Calculated properties

rhombohedral PbB₂ZrO₆ (#148), Bi atom occupying a Pb lattice site, 1 in 7
functional: DFT (PBEsol)
net spin moment of the cell: 1 μB
largest spin moment on one atom: 0.294 μB

NiAs-type PtSn (P63/mmc), Zn substituting for Sn, 1 in 24
functional: HSE06 hybrid DFT
substitution energy: 0.5 eV

NbMo₂Se₄Te₂, neutral vacancy on the Te sublattice in a sheet, 27-atom cell
functional: HSE06 hybrid DFT
work function: 5.4 eV

Ge5Si2C (Cmm2), neutral Cu interstitial, 32-atom cell
functional: DFT-LDA
density of states within about 0.4 eV of the Fermi level: 0.213 states/eV per atom

ScIn3GaN5 (R3m)
functional: DFT (PBEsol)
remark: without LO-TO splitting
highest zone-center phonon frequency: 670 cm-1

tetragonal MnCuIn₂ (#123)
functional: PBEsol+DMFT
largest lasting moment of a d shell in the paramagnet: 2.970 μB
largest instantaneous moment of a d shell: 3.225 μB

tetragonal Ti₂Ni₂Sn(1 0 0) (#136), 10.1 Å film
functional: DFT (PBEsol)
work function: 3.9 eV

hexagonal Co₃Si (#194), Cr atom occupying a Co lattice site, 1 in 18
functional: PET-OMat-S (machine-learned potential)
substitution energy: 0.2 eV

FeSi2 (P4/mmm), (101) surface, 11.9 Å film
functional: DFT (PBEsol)
work function: 4.6 eV
lab value: FeSi2 (Cmce): work function = 4.7 eV (film, ultraviolet photoelectron spectroscopy)

rock-salt magnesium selenide, Be atom occupying a Mg lattice site, 1 in 27
functional: vdW-DF3-opt2
remark: doubtful: it includes the strain energy of another functional's geometry
substitution energy: 2.2 eV

monoclinic KLaGeS₄ (#4), neutral native S interstitial, 28-atom cell, from the pure elements
functional: PET-OMat-S (machine-learned potential)
formation energy: 0.6 eV

MgRh2Ni (I-4m2)
functional: HSE06 hybrid DFT
density of states within about 0.4 eV of the Fermi level: 0.583 states/eV per atom